First-principles data

Ag3Cl2Br (P-6m2, no. 187), at the lattice parameters of Na3Cl2Br
functional: MACE-MPA-0 (machine-learned potential)
lowest zone-center optical phonon frequency (negative if imaginary): -55.07 cm^-1

TiMoGe (P-62m, no. 189)
functional: PET-OMat-S (machine-learned potential)
bulk elastic modulus: 169 GPa

InGaPAs (Cm, no. 8), +0.75% [010] uniaxial strain
functional: PBEsol
lattice constant a: 13.50 Å
b-axis lattice constant: 4.095 Å
lattice parameter c: 11.51 Å
density: 5.026 g/cm3
average distance from each atom to its closest neighbor: 2.438 Å
shortest P–neighbor distance in the first coordination shell: 2.358 Å

MgO (Fm-3m, no. 225)
functional: LDA
remark: without LO-TO splitting
ω_max(Γ): 416 cm^-1
measured: highest zone-centre phonon 401 cm⁻¹ (rocksalt, powder, IR absorption)

ordered Zr0.25Ti0.75Si (Cmc21, no. 36)
functional: r2SCAN+rVV10
D(E) averaged from about 0.4 eV below to about 0.4 eV above EF: 0.354 states/eV per atom

AuSbS2 (R3m, no. 160)
functional: vdW-DF
remark: doubtful
orientationally averaged effective hole mass (harmonic average): 0.178 m0

Sn3In (Pm-3m, no. 221)
functional: PBE
D(E) averaged from about 0.2 eV below to about 0.2 eV above EF: 0.547 states/eV per atom
mean Fermi velocity ⟨vF⟩: 9.333 10⁵ m/s

TiIrNi2Si4 (Pm, no. 6), at the lattice parameters of TiIrPd2Si4
functional: PBEsol
D(E) averaged from about 0.2 eV below to about 0.2 eV above EF: 0.349 states/eV per atom

Ga2AlN3 (Imm2)
functional: r²SCAN
orientationally averaged effective hole mass (harmonic average): 0.496 m0

1T-PdTe2, P = 2 GPa
functional: PBE
D(E) averaged from about 0.2 eV below to about 0.2 eV above EF: 0.486 states/eV per atom
mean Fermi velocity ⟨vF⟩: 6.662 10⁵ m/s

Mn2FeNi (P2/m, no. 10), (001) biaxial strain, ε = +0.8%
functional: r²SCAN
D(E) averaged from about 0.2 eV below to about 0.2 eV above EF: 0.787 states/eV per atom
mean Fermi velocity ⟨vF⟩: 3.231 10⁵ m/s
spin polarization near the Fermi level: -58.54 %
largest single-site spin moment (m_max): 3.682 μB

MgCo5O6 (Cm, no. 8)
functional: PBE
cell volume per atom: 11.9 Å³ per atom

Ni3Fe (R-3m, no. 166), -1% [11-20] uniaxial strain
functional: PBEsol
theoretical energy band gap: 0.00 eV

NaAuF4 (I4/mcm, no. 140), (110) biaxial strain, ε = +2%
functional: PET-OMat-S (machine-learned potential)
strain-induced change in total energy: 2.438 meV per atom
average in-plane stress (tensile positive): 1.249 GPa

In3Al5N8 (P3m1), +1.5% uniaxial strain along [0001]
functional: PBEsol
average transverse strain: -0.366 %

ZrSnTe4, two-dimensional (2D) nanosheet, biaxial in-plane strain ε = +1%
functional: PBE
theoretical energy band gap: 0.00 eV

ordered Ta0.2Nb0.8C (R-3m, no. 166)
functional: PBE
density: 9.030 g/cm3
average distance from each atom to its closest neighbor: 2.238 Å
lattice constant a: 3.170 Å
lattice parameter c: 38.84 Å
average of the 6 shortest interatomic distances from the C site: 2.242 Å

K2S (Pnma, no. 62)
functional: HSE06@PBE
theoretical energy band gap: 3.42 eV

C40 TaSi2, biaxially strained by -2.25% in the (11-20) plane, cell otherwise fixed
functional: PBEsol
average distance from each atom to its closest neighbor: 2.515 Å
shortest Si–neighbor distance in the first coordination shell: 2.497 Å
distance from Si to its farthest first-shell neighbor: 3.292 Å

Cd2InN (Cmcm, no. 63)
functional: PBE
heat of formation: 0.44 eV atom⁻¹

Ti8Mo4CN3 (P-3m1, no. 164), P = 12 GPa
functional: revPBE
D(E) averaged from about 0.4 eV below to about 0.4 eV above EF: 0.835 states/eV per atom

ordered Hf0.5Zr0.5O2 (Pc, no. 7), +2.25% [001] uniaxial strain
functional: optB88-vdW
remark: doubtful
orientationally averaged effective hole mass (harmonic average): 2.377 m0

LaYAl2O6 (R32, no. 155), (0001) biaxial strain, ε = +1.2%
functional: PBEsol
lattice constant a: 5.373 Å
lattice parameter c: 12.78 Å
density: 5.891 g/cm3
average distance from each atom to its closest neighbor: 1.997 Å
shortest Al–neighbor distance in the first coordination shell: 1.900 Å
distance from Al to its farthest first-shell neighbor: 1.925 Å

ordered W0.5Mo0.5O3 (Cmcm, no. 63)
functional: PBEsol
remark: doubtful
shortest Mo–neighbor distance in the first coordination shell: 1.715 Å